Simulation summary

| Compound | Symmetry | Functional | Volume [Å³/atom] | expt. |
|---|---|---|---|---|
| ZrVSi | Pnma | DFT-r2SCAN | 16.4 | ZrVSi (P4/nmm): volume 16.41 Å³/atom (diffraction) |